Computed values

SevenNet-l3i5 (machine-learned potential) run on H₂MoO₆Zr in R-3 (remark: without LO-TO splitting) finished: top zone-centre optical mode = 1322 1/cm
DFT (PBEsol) run on AlN, at 5 GPa (remark: without LO-TO splitting) finished: top zone-centre optical mode = 735 1/cm [observed: AlN (F-43m): highest zone-centre phonon 646 cm⁻¹ (film, infrared spectroscopic ellipsometry)]
PBE+D3(BJ) run on TaMoSe4 in P-6m2, +2% biaxial strain in the (0001) plane (remark: without LO-TO splitting) finished: top zone-centre optical mode = 324 1/cm
SevenNet-0 (machine-learned potential) run on BaY2CuO5 in Immm (remark: without LO-TO splitting) finished: top zone-centre optical mode = 706 1/cm
DFT (PBEsol) run on zinc-blende CdSe in F-43m, +1% biaxial strain in the (001) plane (remark: without LO-TO splitting) finished: top zone-centre optical mode = 166 1/cm [observed: unstrained CdSe (zincblende, F-43m): zone-centre TO phonon 169 cm⁻¹ (300 K)]
PET-OMAD-S (machine-learned potential) run on O₆SeTe in P6/mmm (remark: without LO-TO splitting) finished: top zone-centre optical mode = 888 1/cm
GFN1-xTB (tight binding) run on NTi, biaxially strained by -4.5% in the (001) plane (remark: without LO-TO splitting) finished: top zone-centre optical mode = 415 1/cm
PET-OMat-S (machine-learned potential) run on hexagonal diamond Sn in P63/mmc (remark: without LO-TO splitting) finished: top zone-centre optical mode = 180 1/cm [observed: Sn (β-Sn, I41/amd): highest zone-centre phonon 132.5 cm⁻¹ (Γ5 mode, neutron scattering)]